{"compound": "WTeO6", "space_group": "No. 99", "method": "MACE-MPA-0 (machine-learned potential)", "Voigt–Reuss–Hill shear modulus [GPa]": 111.9, "polycrystalline Young's modulus (Hill) [GPa]": 276.4, "C11 [GPa]": 326.9, "C12 [GPa]": 197.1, "C13 [GPa]": 12.32, "C33 [GPa]": 470.2}
{"compound": "W2MoSi6", "space_group": "C2/m", "method": "SevenNet-l3i5 (machine-learned potential)", "Voigt–Reuss–Hill shear modulus [GPa]": 98.48, "polycrystalline Young's modulus (Hill) [GPa]": 256.3}
{"compound": "BiSbSe3", "space_group": "No. 160", "method": "rev-vdW-DF2", "Voigt–Reuss–Hill shear modulus [GPa]": 22.86, "polycrystalline Young's modulus (Hill) [GPa]": 56.81, "C11 [GPa]": 84.99, "C12 [GPa]": 23.65, "C13 [GPa]": 23.10, "C33 [GPa]": 41.33}
{"compound": "Au2AgIn", "space_group": "No. 156", "method": "SevenNet-l3i5 (machine-learned potential)", "Voigt–Reuss–Hill shear modulus [GPa]": 5.24, "polycrystalline Young's modulus (Hill) [GPa]": 15.37, "C11 [GPa]": 75.81, "C12 [GPa]": 74.65, "C13 [GPa]": 79.50, "C33 [GPa]": 131.9}
{"compound": "MgAgAs-type ScAuSn", "method": "PET-MAD-S 1.6 (machine-learned potential)", "Voigt–Reuss–Hill shear modulus [GPa]": 43.89, "polycrystalline Young's modulus (Hill) [GPa]": 113.8, "C11 [GPa]": 134.3, "C12 [GPa]": 72.77, "C44 [GPa]": 55.69, "Poisson's ratio (Hill)": 0.297}
{"compound": "Fe2Co3Ni", "space_group": "No. 156", "method": "EAM (force field)", "Voigt–Reuss–Hill shear modulus [GPa]": 48.89, "polycrystalline Young's modulus (Hill) [GPa]": 132.3, "C11 [GPa]": 260.3, "C12 [GPa]": 112.2, "C13 [GPa]": 81.44, "C33 [GPa]": 280.6}
{"compound": "Mg3Al4", "space_group": "No. 12", "method": "EAM (force field)", "remark": "doubtful: it relaxed to a cell whose proportions differ from the given one's by over 8%", "Voigt–Reuss–Hill shear modulus [GPa]": 19.53, "polycrystalline Young's modulus (Hill) [GPa]": 52.12}
{"compound": "geikielite (magnesium titanium trioxide)", "method": "rigid-ion Morse (force field)", "Voigt–Reuss–Hill shear modulus [GPa]": 79.01, "polycrystalline Young's modulus (Hill) [GPa]": 204.4, "C11 [GPa]": 324.2, "C12 [GPa]": 127.9, "C13 [GPa]": 81.72, "C33 [GPa]": 268.0}
{"compound": "BaZn2CTe", "space_group": "No. 156", "method": "PET-MAD-S 1.6 (machine-learned potential)", "Voigt–Reuss–Hill shear modulus [GPa]": 27.62, "polycrystalline Young's modulus (Hill) [GPa]": 71.22, "C11 [GPa]": 79.17, "C12 [GPa]": 41.44, "C13 [GPa]": 34.73, "C33 [GPa]": 136.0}
{"compound": "tausonite (strontium titanium trioxide)", "experiment": "shear modulus 117 GPa (perovskite, isotropic aggregate), Young's modulus 267 GPa, C11 311.6 GPa (cubic perovskite, single crystal, 295 K, resonant ultrasound spectroscopy), C12 104 GPa (cubic perovskite, resonant ultrasound spectroscopy), C44 123.5 GPa (cubic perovskite, single crystal, 295 K)", "method": "PBEsol", "Voigt–Reuss–Hill shear modulus [GPa]": 117.7, "polycrystalline Young's modulus (Hill) [GPa]": 291.7, "C11 [GPa]": 350.6, "C12 [GPa]": 103.7, "C44 [GPa]": 114.1}
{"compound": "FeRuCo6Si8", "space_group": "No. 146", "method": "SevenNet-l3i5 (machine-learned potential)", "Voigt–Reuss–Hill shear modulus [GPa]": 72.40, "polycrystalline Young's modulus (Hill) [GPa]": 193.8, "C11 [GPa]": 302.1, "C12 [GPa]": 151.5, "C13 [GPa]": 142.9, "C33 [GPa]": 324.7}
{"compound": "SiSn", "space_group": "R-3m", "method": "PBEsol", "Voigt–Reuss–Hill shear modulus [GPa]": 37.24, "polycrystalline Young's modulus (Hill) [GPa]": 92.86, "C11 [GPa]": 118.1, "C12 [GPa]": 37.25, "C13 [GPa]": 28.74}